Na2GaH5 in P4/mmm
functional: HSE06
average volume per atom: 12.3 Å³/atom

Ti2Cu2GeSiSb2 in P-4m2
functional: r2SCAN+SOC
average volume per atom: 16.9 Å³/atom

SrFe2S6 in P-31m
functional: r²SCAN
average volume per atom: 20.8 Å³/atom

Pb2SnMgTe4 in R-3m
functional: PBEsol
average volume per atom: 31.0 Å³/atom

Heusler TiCo2Al, +2% uniaxial deformation along [001]
functional: EAM (force field)
average volume per atom: 13.8 Å³/atom

IrNi8 in I4/mmm
functional: SevenNet-l3i5 (machine-learned potential)
average volume per atom: 11.2 Å³/atom

Pb4HgTe5 in I4/mmm, (001) in-plane biaxial strain of -2%
functional: GFN1-xTB (tight binding)
average volume per atom: 28.5 Å³/atom

NbMoAl6 in P4/mmm, -3% uniaxial strain along [001]
functional: SevenNet-0 (machine-learned potential)
average volume per atom: 15.5 Å³/atom

ThCr2Si2-type BaCu2S2
functional: PBEsol
average volume per atom: 18.3 Å³/atom
measured: BaCu2S2 (Pnma): volume 19.67 Å³/atom (diffraction)

W2Ta3C5 in R-3m
functional: r²SCAN
average volume per atom: 10.9 Å³/atom

V2MoO6 in P-31m
functional: MACE-MPA-0 (machine-learned potential)
average volume per atom: 10.9 Å³/atom

ScBr2I in C2/m
functional: vdW-DF
average volume per atom: 36.1 Å³/atom

Cs2TiBr4I2 in Immm
functional: r²SCAN
average volume per atom: 38.3 Å³/atom

rhombohedral graphite (carbon), -1% uniaxial deformation along [0001]
functional: r2SCAN+rVV10
average volume per atom: 8.6 Å³/atom
measured: unstrained C (R-3m): volume 8.74 Å³/atom (diffraction)

Rb2HgF6 in Fm-3m
functional: PBEsol
average volume per atom: 17.9 Å³/atom

MgSc3Ru6Ni2 in R3m
functional: SOGGA11
average volume per atom: 15.8 Å³/atom

Ti4W5 in I4/mmm
functional: r2SCAN+SOC
average volume per atom: 16.1 Å³/atom

Mg3PdGa3Sn2 in P-62m
functional: PET-MAD-S 1.6 (machine-learned potential)
average volume per atom: 20.2 Å³/atom

LiSbO2 in P4/nmm
functional: mBEEF
average volume per atom: 13.7 Å³/atom

TaW2Ti4Cu2 in C2/m
functional: PBEsol
average volume per atom: 15.2 Å³/atom

Ti3Fe4Ga in P4/mmm, (001) in-plane biaxial strain of +3%
functional: r²SCAN
average volume per atom: 12.9 Å³/atom

Sn6Si3C in I-4m2
functional: r²SCAN
average volume per atom: 26.1 Å³/atom

In2AsP in Imm2
functional: r²SCAN
average volume per atom: 21.9 Å³/atom

BaCu2O2 in I41/amd, +2% uniaxial deformation along [001]
functional: SevenNet-l3i5 (machine-learned potential)
average volume per atom: 17.1 Å³/atom
measured: unstrained BaCu2O2 (I41/amd): volume 16.48 Å³/atom (diffraction)

NiGe (nickel monogermanide) in C2/m
functional: r²SCAN
average volume per atom: 13.3 Å³/atom
measured: NiGe (Pnma): volume 13.40 Å³/atom (diffraction)

ZrMo2O8 (zirconium(IV) molybdate) in C2/m, -1.6% uniaxial deformation along [001]
functional: r2SCAN+D3(BJ)
average volume per atom: 14.3 Å³/atom
measured: unstrained ZrMo2O8 (C2/c): volume 13.00 Å³/atom (diffraction)

Ca2CdCuO4 in Cmmm
functional: PBEsol
average volume per atom: 12.8 Å³/atom

C10H4Cl5NO2S in P-1, -3% uniaxial deformation along [001]
functional: rVV10
average volume per atom: 14.8 Å³/atom
measured: unstrained C10H4Cl5NO2S (P-1): volume 15.86 Å³/atom (294 K, diffraction)

YP5 (yttrium pentaphosphide) in P21/m, +3% uniaxial deformation along [100]
functional: PBEsol
average volume per atom: 19.9 Å³/atom

MoZrSeTe3 in P3m1
functional: rVV10
average volume per atom: 27.7 Å³/atom

Mg4Sc6HfZr in I4/mmm, (001) in-plane biaxial strain of -1%
functional: HSE06
average volume per atom: 23.5 Å³/atom

Co5PdNi2 in R3m, under 15 GPa
functional: EAM (force field)
average volume per atom: 10.9 Å³/atom